{"compound": "Li2TiO3", "space_group": "C2/c", "system": "-2.4% biaxial strain in the (001) plane", "method": "DFT (r2SCAN)", "average electron effective mass [m_e]": 1.02}
{"compound": "InAlSb2", "space_group": "P3m1", "system": "+2.4% biaxial strain in the (0001) plane, other dimensions held", "method": "hybrid DFT (HSE06)", "calculated E_g (direct) [eV]": 0.487}
{"compound": "InTaCl8", "space_group": "P2", "method": "PBE+D3(BJ)", "calculated band gap E_g [eV]": 2.6}
{"compound": "CdSn2Te3", "space_group": "P-3m1", "system": "on the lattice of CdGe2Te3", "method": "rSCAN", "remark": "doubtful", "density of electronic states g(E) within roughly 0.2 eV on either side of the Fermi level [states/eV per atom]": 0.147}
{"compound": "L12 Pd3Sn", "space_group": "Pm-3m", "method": "MACE-MPA-0+D3(BJ) (machine-learned potential)", "frequency of the lowest Γ-point optical mode (negative values denote imaginary frequencies) [1/cm]": 117.4}
{"compound": "MgSnO2", "space_group": "P21/m", "method": "r2SCAN0", "calculated E_g (direct) [eV]": 4.040}
{"compound": "C2TaV", "space_group": "P4/mmm", "system": "on the lattice of TaNbC2", "method": "DFT (PBE)", "density of electronic states g(E) within roughly 0.2 eV on either side of the Fermi level [states/eV per atom]": 0.564, "avg. Fermi velocity v_F [10⁵ m/s]": 4.769}
{"compound": "As3O14PSi2", "space_group": "P1", "method": "HSE06+D3(BJ)", "calculated E_g (direct) [eV]": 4.671}
{"compound": "BiCo5Gd4Tb8", "space_group": "Immm", "method": "PBE+U", "formation energy from the elements [eV/atom]": -0.2}
{"compound": "nickel", "space_group": "Im-3m", "method": "DFT (PBE)", "density of electronic states g(E) within roughly 0.2 eV on either side of the Fermi level [states/eV per atom]": 1.661, "avg. Fermi velocity v_F [10⁵ m/s]": 2.731, "spin polarization near E_F [%]": -54.27, "largest atomic spin magnetic moment [μ_B]": 0.527, "experimental value": "Ni (Fm-3m): ordered moment 0.6 μB (for Ni, reduced to saturation at 0 K)"}
{"compound": "ordered Ba0.5Ca0.5NbO3", "space_group": "P4/mmm", "system": "-2% biaxial strain in the (001) plane", "method": "PET-OMat-S (machine-learned potential)", "volume [Å^3/atom]": 13}
{"compound": "AgCu3Pt2", "space_group": "Pm", "method": "RPBE", "volume [Å^3/atom]": 15}